At the PBEsol level, Si2N2O (Cmc21) (+3% biaxial strain in the (001) plane) (remark: without LO-TO splitting) shows a highest-frequency Γ mode without LO–TO splitting of 994 cm^-1.
At the r²SCAN level, PbTiO3 (R3m) (on the lattice of PbHfO3) (remark: doubtful: two programs disagree under PBEsol; without LO-TO splitting) shows a highest-frequency Γ mode without LO–TO splitting of 599 cm^-1. In experiments on unstrained PbTiO3 (tetragonal, P4mm), the highest zone-centre phonon is 794 cm⁻¹ (single crystal, A1(LO3) mode, Raman).
At the PBEsol level, rhombohedral Y2VIr3 (R-3m) (remark: without LO-TO splitting) shows a highest-frequency Γ mode without LO–TO splitting of 275 cm^-1.
At the PET-OMat-S (machine-learned potential) level, rhombohedral Au3AgZn4 (R-3m) (shear strain of +1.12% between the [0001] and [11-20] directions) (remark: without LO-TO splitting) shows a highest-frequency Γ mode without LO–TO splitting of 150 cm^-1.
At the r²SCAN level, tetragonal Sc3AgAl2 (P4/mmm) (keeping the Sc3CuAl2 lattice) (remark: without LO-TO splitting) shows a highest-frequency Γ mode without LO–TO splitting of 316 cm^-1.
According to HSE06, triclinic MnSnF6 (P-1) (remark: not the ground state; without LO-TO splitting) has a highest-frequency Γ mode without LO–TO splitting of 621 cm^-1.
According to PBEsol, rhombohedral NaPt2S3 (R-3m) (remark: without LO-TO splitting) has a highest-frequency Γ mode without LO–TO splitting of 356 cm^-1.
At the r²SCAN level, orthorhombic Zr5Al (Cmmm) (remark: without LO-TO splitting) shows a highest-frequency Γ mode without LO–TO splitting of 249 cm^-1.
At the HSE06 level, Sn4Se5 (I4/m) (remark: without LO-TO splitting) shows a highest-frequency Γ mode without LO–TO splitting of 147 cm^-1.
At the HSE06 level, AuAgBi4 (P4/mmm) (remark: without LO-TO splitting) shows a highest-frequency Γ mode without LO–TO splitting of 100 cm^-1.
According to HSE06, cubic ZrPd2Ga (Fm-3m) (remark: without LO-TO splitting) has a highest-frequency Γ mode without LO–TO splitting of 182 cm^-1.
According to r²SCAN, monoclinic K2ScSbTe3S (Pm) (uniaxial strain ∥ [001]: +1.2%) (remark: without LO-TO splitting) has a highest-frequency Γ mode without LO–TO splitting of 248 cm^-1.
According to r²SCAN, YZn3Co2 (Cmmm) (remark: without LO-TO splitting) has a highest-frequency Γ mode without LO–TO splitting of 287 cm^-1.
At the vdW-DF2 level, KLi2As (R-3m) (remark: without LO-TO splitting) shows a highest-frequency Γ mode without LO–TO splitting of 404 cm^-1.
According to PET-MAD-S 1.6 (machine-learned potential), AgLaY (Cmcm) (remark: without LO-TO splitting) has a highest-frequency Γ mode without LO–TO splitting of 128 cm^-1.
According to PBEsol, monoclinic NbIr (P2/m) (remark: without LO-TO splitting) has a highest-frequency Γ mode without LO–TO splitting of 210 cm^-1.
According to PBEsol, Sr2PdAgP2 (P-6m2) (remark: without LO-TO splitting) has a highest-frequency Γ mode without LO–TO splitting of 298 cm^-1.
At the r²SCAN level, hexagonal ZnMoN2 (P63mc) ((10-10) biaxial strain, ε = +1%) (remark: without LO-TO splitting) shows a highest-frequency Γ mode without LO–TO splitting of 842 cm^-1.
At the PBEsol level, orthorhombic NbVO5 (Pmn21) (remark: without LO-TO splitting) shows a highest-frequency Γ mode without LO–TO splitting of 969 cm^-1.
At the r²SCAN level, InAlP2 (P-4m2) (+1.5% biaxial strain in the (100) plane) (remark: without LO-TO splitting) shows a highest-frequency Γ mode without LO–TO splitting of 423 cm^-1.
According to SevenNet-l3i5 (machine-learned potential), TaHf2MoCo2 (Fmm2) (remark: without LO-TO splitting) has a highest-frequency Γ mode without LO–TO splitting of 206 cm^-1.
At the PBEsol level, cubic PtLiAgSb (F-43m) (keeping the PtPdAgSb lattice) (remark: without LO-TO splitting) shows a highest-frequency Γ mode without LO–TO splitting of 300 cm^-1.
According to PET-OMat-S (machine-learned potential), tetragonal B2NP (P-4m2) ((110) in-plane biaxial strain of +3%, no out-of-plane cell relaxation) (remark: without LO-TO splitting) has a highest-frequency Γ mode without LO–TO splitting of 908 cm^-1.
At the PBEsol level, rhombohedral CaY2SnO6 (R3) (remark: without LO-TO splitting) shows a highest-frequency Γ mode without LO–TO splitting of 584 cm^-1.
According to r²SCAN, orthorhombic In4GaAs5 (Imm2) (remark: without LO-TO splitting) has a highest-frequency Γ mode without LO–TO splitting of 245 cm^-1. When In0.8Ga0.2As (alloy, F-43m) is measured, the highest zone-centre phonon is 250 cm⁻¹ (far-infrared reflectivity).
According to SevenNet-0 (machine-learned potential), tetragonal TaTiNb4Si4 (P4/m) ((001) in-plane biaxial strain of +1%, no out-of-plane cell relaxation) (remark: without LO-TO splitting) has a highest-frequency Γ mode without LO–TO splitting of 375 cm^-1.
At the r²SCAN level, rhombohedral NiSiO3 (R-3) (keeping the NiGeO3 lattice) (remark: without LO-TO splitting) shows a highest-frequency Γ mode without LO–TO splitting of 711 cm^-1.
According to PBEsol, hexagonal GaP (2 GPa) (remark: without LO-TO splitting) has a highest-frequency Γ mode without LO–TO splitting of 377 cm^-1. Measurements on GaP (zinc blende, F-43m) at ambient pressure find a highest zone-centre phonon of 367 cm⁻¹ (Raman spectroscopy).
According to PET-OMat-S (machine-learned potential), tetragonal BeAg2TiS4 (I-42m) (-3% axial strain along [100] at fixed cross-section) (remark: without LO-TO splitting) has a highest-frequency Γ mode without LO–TO splitting of 492 cm^-1.
At the PBEsol level, monoclinic Li3BiSe3S (Cm) (remark: without LO-TO splitting) shows a highest-frequency Γ mode without LO–TO splitting of 422 cm^-1.
According to r²SCAN, anti-CdI2-type Ti2O (uniaxial strain ∥ [1-100]: -1%) (remark: without LO-TO splitting) has a highest-frequency Γ mode without LO–TO splitting of 501 cm^-1.
According to PET-OMAD-S (machine-learned potential), monoclinic SbTe5 (P2/m) (remark: without LO-TO splitting) has a highest-frequency Γ mode without LO–TO splitting of 139 cm^-1.